First-principles data

Within r²SCAN, Sr2Pd2In (C2/c) is found to have a density of states within about 0.4 eV of the Fermi level of 0.435 states/eV per atom.

the yttrium scandium indium nitride YSc₂In₂N₅ (Imm2) was studied in MACE-MPA-0 (machine-learned potential), where its volume equals 12.8 Å³ per atom.

the molybdenum tungsten oxide Mo₂WO₉ (P3̄m1) was studied in PET-OMAD-S (machine-learned potential) (remark: doubtful: the cell and its end members may not have kept one structure), where its energy of mixing from WO3 and MoO3 in the Pm-3m structure equals 1.155 meV/atom.

The (110) surface of Rb2ClI (P4/mmm) (14.6 Å film) was studied in HSE06@PBE, where its theoretical smallest direct gap equals 4.501 eV.

Within MACE-MPA-0 (machine-learned potential), the cadmium mercury zinc sulfide CdHgZnS₃ (P3m1) is found to have a bulk modulus of 53 GPa.

The (100) facet of Ir-Pt compound IrPt (C2/m) (9.0 Å thick film) was studied in MACE-MPA-0 (machine-learned potential), where its surface energy equals 1.96 J/m².

Within PBEsol, a neutral Cs vacancy (site 2 of 2) in Cs6AuCuO2 (P-6m2) (30-atom cell) is found to have a net spin moment of the cell of 0.999 μB and a largest spin moment on one atom of 0.200 μB.

A thin film exposing the (100) face of BaHCl (about 9 Å thick, with calcium in place of the outermost barium) was studied in RPBE, where its theoretical band gap equals 4.20 eV.

A nanosheet of β-InSe (3L) was studied in PBE+D3(BJ), where its theoretical smallest direct gap equals 0.875 eV. In the lab, bulk InSe (P63/mmc) shows a band gap of 1.34 eV (single crystal, 17 K, optical absorption edge).

The (010) surface of Nb2AsP (Imm2) (6.8 Å film) was studied in PBE, where its density of states within about 0.2 eV of the Fermi level equals 0.648 states/eV per atom.

Within PBE, neutral O at an interstitial site (Oᵢ) in indium gallium aluminum nitride InGa₃Al₂N₆ (P3m1) (36-atom supercell, referenced to the pure elements) is found to have a defect formation energy of 0.58 eV.

Within PBE+D3(BJ), Zn replacing Ga (Zn_Ga) (next to 2 As and 2 Sb) in Ga₃AsSb₂ (Cm) (site fraction 1/15) is found to have a substitution energy of 0.43 eV.

tetragonal SiS2 (I-42d) was studied in PBEsol, where its theoretical smallest direct gap equals 3.266 eV.

Within LDA, the potassium rubidium tin oxide KRbSn₂O₃ (R3̄m) is found to have a hole mass (harmonic mean over directions) of 0.153 m_e.

Within optB88-vdW, the (010) TlSbSn₂O₆ surface (Amm2) (5.8 Å thick film) is found to have an electron affinity of 3.00 eV.

Within PBE, the (100) facet of zirconium titanium silicide ZrTiSi₂ (Pmn2₁) (7.5 Å thick film) is found to have a mean distance to the nearest neighbour of 2.505 Å, a distance between the film's outermost nuclei of 5.751 Å and a shortest distance between two atoms of 2.385 Å.

Within LDA, a sheet of VSn2S3Se3 (Cm) (1 layer) is found to have a work function of 5.68 eV.

BiSbSeTe₂ (R3m) was studied in PBE+D3(BJ), where its lowest optical phonon at the zone centre (negative if imaginary) equals 44.90 cm⁻¹.

Within PBEsol, the (112̄0) facet of Ru-Co-Ni-Al compound RuCoNiAl₆ (P3m1) (4.0 Å thick film) is found to have a surface energy of 1.65 J/m².

The (010) surface of Bi4PO4Cl (C2/m) (3.9 Å film) was studied in PBE, where its ionization potential equals 4.65 eV.

A nanosheet of 3R-MoSe₂ (R3m) (4L) was studied in LDA (VWN), where its theoretical smallest direct gap equals 1.338 eV. Measurements on bulk MoSe2 (P63/mmc) find a smallest direct gap of 1.54 eV (spectroscopic ellipsometry).

Within PBE, zinc-blende GaSb (F4̄3m) (remark: doubtful) is found to have a highest zone-centre vibration of the computed cell of 207.8 cm⁻¹.

the calcium iridium oxide CaIrO₃ (Cmcm) was studied in r²SCAN (remark: doubtful), where its largest spin moment on one atom equals 0.431 μB.

Within PBEsol+D3, the (100) surface of Ga3PSb2 (I-4m2) (6.3 Å film) (remark: doubtful: it includes the strain energy of another functional's geometry) is found to have a surface energy of 0.78 J/m².